Calculated properties

PET-OMAD-S (machine-learned potential) predicts that cubic ZrN ((001) biaxial strain, ε = +1%) has a V/N of 12.0 Å³/atom. Experimentally, unstrained ZrN (Fm-3m) has a volume of 11.99 Å³/atom (diffraction). vdW-DF2 predicts that BaAlGa (P-6m2) has a V/N of 32.5 Å³/atom. PBE+U predicts that CdHgV2O7 (Ima2) has a V/N of 12.2 Å³/atom. SCAN predicts that CdZnGa4O8 (F-43m) has a V/N of 10.9 Å³/atom.